HSE predicts that tetragonal Ir6CrTi (No. 123) (remark: doubtful: it includes the strain energy of another functional's geometry) has a formation energy of -0.49 eV per atom.
Hartree-Fock predicts that monoclinic HgCN2 (No. 14) has a theoretical band gap of 10.08 eV.
HSE gives orthorhombic Pb3O4 (No. 55) (under uniaxial strain of +1% in the [100] direction) a volume of 17.6 Å³ per atom. Experiment gives unstrained Pb3O4 (P42/mbc) a volume of 18.20 Å³/atom (293 K, diffraction).
GGA-PBEsol gives hexagonal NiFe3 (No. 194) (external pressure of 8 GPa) a net magnetic moment of 0.72 μB per atom.
mTASK gives trigonal MnMgBr6 (No. 149) a net magnetic moment of 0.37 μB per atom.
PET-OMat-S (machine-learned potential) predicts that monoclinic Ni5CoFe6 (No. 10) (external pressure of 6 GPa) has a volume of 10.2 Å³ per atom.
GGA-PBEsol gives tetragonal Ba2SH2 (No. 139) an elastic Debye temperature of 235.6 K.
r²SCAN gives rhombohedral TlLaS2 (No. 166) a volume of 29.4 Å³ per atom.
PBEsol+DMFT gives α-MoNiO4 (No. 12) (ε_biax = +2.4% in the (001) plane, all other strains zero) a largest lasting moment of a d shell in the paramagnet of 1.865 μB and a largest instantaneous moment of a d shell of 1.907 μB.
PET-OMat-S (machine-learned potential) gives hexagonal Al2Zr (No. 180) a formation energy of -0.16 eV per atom. As measured, Al2Zr (C14 Laves, MgZn2 type (hP12), P63/mmc) has a formation enthalpy of -168.9 kJ/mol, or -0.5835 eV/atom (298 K, solution calorimetry in liquid Al).
HSE gives orthorhombic ZrCaO3 (No. 62) a theoretical smallest direct gap of 5.682 eV.
r²SCAN predicts that tetragonal Ni10RhCo (No. 139) has a volume of 10.9 Å³ per atom.
SevenNet-0 (machine-learned potential) predicts that TaNb4CrC3 (Cm) has a bulk modulus of 199 GPa.
PET-OMat-S (machine-learned potential) predicts that V5CrFe4 (P4/mmm) has a lowest optical phonon at the zone centre (negative if imaginary) of 70.13 cm⁻¹.
r²SCAN gives hexagonal Cu3Co2Zr3 (No. 189) (under uniaxial strain of -1.5% in the [0001] direction) a mean transverse strain of 0.597 %.
r²SCAN gives hexagonal SnInCu2Ni2 (No. 187) a density of 9.309 g/cm³, a mean distance to the nearest neighbour of 2.537 Å, a lattice constant a of 4.334 Å, a lattice constant c of 5.241 Å and a mean distance from the Sn site to its 11 nearest neighbours of 2.702 Å.
GGA-PBEsol predicts that monoclinic Au2Pd (No. 12) (under uniaxial strain of -3.6% in the [010] direction) has a volume of 16.1 Å³ per atom.
HSE03 gives Ru3CoCu6Al2 (Cm) a net magnetic moment of 0.32 μB per atom.
MACE-MPA-0 (machine-learned potential) predicts that hexagonal ZnHgSSe (No. 186) has a volume of 25.4 Å³ per atom.
DFT-LDA predicts that monoclinic Fe2SrBa3O6 (No. 5) has a density of states within about 0.4 eV of the Fermi level of 0.479 states/eV per atom, a spin polarisation near the Fermi level of -79.87 % and a largest spin moment on one atom of 2.812 μB.
GGA-PBEsol gives rhombohedral AlGa7As2Sb6 (No. 160) a formation energy of -0.15 eV per atom.
DFT-LDA gives tetragonal Al3Co2Mo (No. 123) a density of states within about 0.2 eV of the Fermi level of 0.648 states/eV per atom.
HSE06+BSE predicts that tetragonal GaNaTe2 (No. 115) (keeping the AgGaTe2 lattice) has a median energy of the optical transitions of 4.451 eV.
GGA-PBEsol predicts that HfNb3C2P2 (P3m1) (on the lattice of TiNb3C2P2) has a density of states within about 0.2 eV of the Fermi level of 0.233 states/eV per atom.